DFT results

| formula | symmetry | system | theory | result | experimental value |
|---|---|---|---|---|---|
| ZnNbTi2 | I4/mmm, no. 139 | - | DFT-r2SCAN | unit-cell parameter a 3.965 Å; unit-cell parameter c 8.324 Å; mass density 6.446 g/cc; average nearest-neighbour interatomic distance 2.804 Å | - |
| AgGeSiP3 | Cm | - | DFT-r2SCAN | unit-cell parameter a 12.74 Å; b-axis lattice constant 3.753 Å; unit-cell parameter c 5.608 Å; mass density 4.150 g/cc; average nearest-neighbour interatomic distance 2.282 Å; β angle of the conventional unit cell 115.9 ° | - |
| tiemannite (mercuric selenide) | - | - | DFT-r2SCAN | unit-cell parameter a 6.193 Å; mass density 7.818 g/cc; average nearest-neighbour interatomic distance 2.682 Å; mean bond length at the Hg site for 4-fold coordination 2.682 Å | a = 6.07 Å (zinc blende, 300 K), density = 8.21 g/cm³ (cubic, 298 K) |
| AgSbSe | Pnma | - | DFT-r2SCAN | unit-cell parameter a 12.84 Å; b-axis lattice constant 4.335 Å; unit-cell parameter c 6.368 Å; mass density 5.785 g/cc; average nearest-neighbour interatomic distance 2.594 Å | - |
| ordered Ta0.5Nb0.5As0.5P0.5 | Pc, no. 7 | - | DFT-r2SCAN | unit-cell parameter a 4.801 Å; b-axis lattice constant 4.794 Å; unit-cell parameter c 6.264 Å; mass density 9.465 g/cc; average nearest-neighbour interatomic distance 2.558 Å; β angle of the conventional unit cell 112.5 ° | - |
| GaZn2SrGe | Imm2, no. 44 | - | DFT-r2SCAN | unit-cell parameter a 4.216 Å; b-axis lattice constant 4.337 Å; unit-cell parameter c 10.99 Å; mass density 5.959 g/cc; average nearest-neighbour interatomic distance 2.693 Å | - |
| scandium sesquisulfide (Sc2S3) | C2/m, no. 12 | ε_[010] = -1.5%, uniaxial | DFT-r2SCAN | unit-cell parameter a 13.87 Å; b-axis lattice constant 3.664 Å; unit-cell parameter c 8.645 Å; mass density 2.916 g/cc; average nearest-neighbour interatomic distance 2.510 Å; d_min(Sc–first shell) 2.450 Å | unstrained Sc2S3 (Fddd): density = 2.91 g/cm³ |
| Ge2SSe3 | Cm | -3.6% biaxial strain in the (001) plane | r²SCAN+D3(BJ) | unit-cell parameter a 10.62 Å; b-axis lattice constant 5.843 Å; unit-cell parameter c 6.211 Å; mass density 4.274 g/cc; average nearest-neighbour interatomic distance 2.289 Å; d_min(Ge–first shell) 2.227 Å | - |
| YLiRb2Cl6 | Fm-3m, no. 225 | - | DFT-HSE06 | unit-cell parameter a 10.40 Å; mass density 2.832 g/cc; average nearest-neighbour interatomic distance 2.804 Å | a = 10.344 Å (elpasolite (cubic K2NaAlF6 type), powder X-ray diffraction) |
| SiO2 | P6322 | +2.4% uniaxial strain along [0001] | DFT-HSE06 | unit-cell parameter a 5.032 Å; unit-cell parameter c 8.760 Å; mass density 2.078 g/cc; average nearest-neighbour interatomic distance 1.613 Å; d_min(O–first shell) 1.612 Å; longest O–X distance (X = first-shell neighbor) 1.619 Å | unstrained SiO2 (hexagonal quartz-like): density = 2.65 g/cm³; unstrained SiO2 (β-tridymite (intermediate), P6322): a = 5.01 Å |
| InGaSe2 | P3m1 | - | HSE06+D3 | unit-cell parameter a 3.885 Å; unit-cell parameter c 16.78 Å; mass density 5.185 g/cc; average nearest-neighbour interatomic distance 2.553 Å; d_min(In–first shell) 2.607 Å; longest In–X distance (X = first-shell neighbor) 2.623 Å | - |
| CoRuVSi3 | R3m, no. 160 | at 3 gigapascals | DFT-r2SCAN | unit-cell parameter a 3.806 Å; unit-cell parameter c 19.73 Å; mass density 5.941 g/cc; average nearest-neighbour interatomic distance 2.312 Å; d_min(Si–first shell) 2.237 Å; longest Si–X distance (X = first-shell neighbor) 2.728 Å | - |
| SnPb4S3Se2 | Imm2, no. 44 | -3% biaxial strain parallel to (100) | DFT-r2SCAN | unit-cell parameter a 4.356 Å; b-axis lattice constant 5.857 Å; unit-cell parameter c 20.68 Å; mass density 7.566 g/cc; average nearest-neighbour interatomic distance 2.929 Å; d_min(Se–first shell) 2.928 Å | - |
| Sc3NiCu2 | Cmmm | at 8 GPa | DFT-r2SCAN | unit-cell parameter a 4.440 Å; b-axis lattice constant 13.28 Å; unit-cell parameter c 3.134 Å; mass density 5.764 g/cc; average nearest-neighbour interatomic distance 2.692 Å; d_min(Ni–first shell) 2.669 Å | - |
| ordered Ge0.2Si0.8C | Cm, no. 8 | - | DFT-PBEsol | unit-cell parameter a 10.28 Å; b-axis lattice constant 2.989 Å; unit-cell parameter c 8.036 Å; mass density 3.686 g/cc; average nearest-neighbour interatomic distance 1.773 Å; β angle of the conventional unit cell 116.7 ° | - |
| WO3 | P-421m | -1.5% biaxial strain in the (001) plane | DFT-PBEsol | unit-cell parameter a 7.461 Å | - |
| diindium pentatelluride (In2Te5) | I4/m, no. 87 | -3% biaxial strain parallel to (001) | DFT-r2SCAN | unit-cell parameter a 8.007 Å; unit-cell parameter c 7.492 Å; mass density 6.000 g/cc; average nearest-neighbour interatomic distance 2.859 Å; d_min(In–first shell) 2.831 Å; longest In–X distance (X = first-shell neighbor) 2.831 Å | - |
| PtScY | P4/nmm, no. 129 | - | DFT-r2SCAN | unit-cell parameter a 4.466 Å; unit-cell parameter c 6.980 Å; mass density 7.848 g/cc; average nearest-neighbour interatomic distance 2.766 Å | - |
| rutile germanium oxide | P4_2/mnm, no. 136 | ε_[110] = +2%, uniaxial | DFT-r2SCAN | unit-cell parameter a 4.461 Å; unit-cell parameter c 2.851 Å; mass density 6.125 g/cc; average nearest-neighbour interatomic distance 1.875 Å; d_min(Ge–first shell) 1.869 Å; longest Ge–X distance (X = first-shell neighbor) 1.954 Å | unstrained GeO2 (rutile, P42/mnm): a = 4.403, c = 2.865 Å; unstrained GeO2 (α, tetragonal, P42/mnm): density = 6.239 g/cm³ (293 K) |
| Nb11Ru | Immm | - | DFT-r2SCAN | unit-cell parameter a 4.677 Å; b-axis lattice constant 6.561 Å; unit-cell parameter c 13.72 Å; mass density 8.856 g/cc; average nearest-neighbour interatomic distance 2.788 Å | - |
| ordered CdS0.6Te0.4 | I-4m2, no. 119 | ε_[001] = -0.75%, uniaxial | DFT-HSE06 | unit-cell parameter a 4.386 Å; unit-cell parameter c 30.20 Å; mass density 5.220 g/cc; average nearest-neighbour interatomic distance 2.644 Å; d_min(S–first shell) 2.572 Å; longest S–X distance (X = first-shell neighbor) 2.585 Å | - |
| β-SrCN2 | R-3m | - | DFT-r2SCAN | unit-cell parameter a 3.974 Å; unit-cell parameter c 15.13 Å; mass density 3.073 g/cc; average nearest-neighbour interatomic distance 1.582 Å | a = 3.973, c = 15.028 Å (293 K, diffraction) |
| L12 Ni3Ge | Pm-3m | - | DFT-r2SCAN | unit-cell parameter a 3.533 Å; mass density 9.368 g/cc; average nearest-neighbour interatomic distance 2.498 Å | a = 3.57 Å (ordered Cu3Au type) |
| PbLu2I2 | R-3m, no. 166 | -1.5% biaxial strain parallel to (0001) | r²SCAN+D3(BJ) | unit-cell parameter a 4.250 Å; unit-cell parameter c 31.80 Å; mass density 8.124 g/cc; average nearest-neighbour interatomic distance 3.022 Å; d_min(Pb–first shell) 2.964 Å; longest Pb–X distance (X = first-shell neighbor) 2.964 Å | - |